Simulation summary

Al2NP (#156), -3% biaxial strain in the (0001) plane / DFT (r2SCAN) / cell volume per atom 14 A^3/atom
La4N3F3 (P2/m), -3% biaxial strain in the (001) plane / DFT-PBE / cell volume per atom 18 A^3/atom
intermetallic WNb3 (#10) / DFT (LDA) / cell volume per atom 17 A^3/atom
Ba2SnTiO6 (barium tin titanium oxide) (#38), +0.5% uniaxial strain along [001] / rigid-ion Morse (force field) (remark: doubtful) / cell volume per atom 13 A^3/atom
SrEuTi2O6 (Fm-3m), at 3 GPa / DFT-PBEsol / cell volume per atom 12 A^3/atom
intermetallic CoNiCu2 (#156), -1.6% biaxial strain in the (0001) plane / PET-OMat-S (machine-learned potential) / cell volume per atom 11 A^3/atom
CoPdMn (P-3m1) / MACE-MPA-0 (machine-learned potential) (remark: not the ground state) / cell volume per atom 14 A^3/atom
Tl3Ge (thallium germanide) (#194) / DFT (LDA) / cell volume per atom 25 A^3/atom
β-quartz silica, at 4 GPa / PET-OMat-S (machine-learned potential) / cell volume per atom 14 A^3/atom; vs experimental value: SiO2 (P6222) at ambient pressure: volume 13.23 Å³/atom (diffraction)
BaMnGe (P4/nmm) / DFT-PBE / cell volume per atom 30 A^3/atom; vs experimental value: volume 26.73 Å³/atom (diffraction)
GeSb4SiZn2 (#7) / MACE-MPA-0 (machine-learned potential) / cell volume per atom 29 A^3/atom
HgPbSeTe (#160), at 1 GPa / DFT-PBEsol / cell volume per atom 27 A^3/atom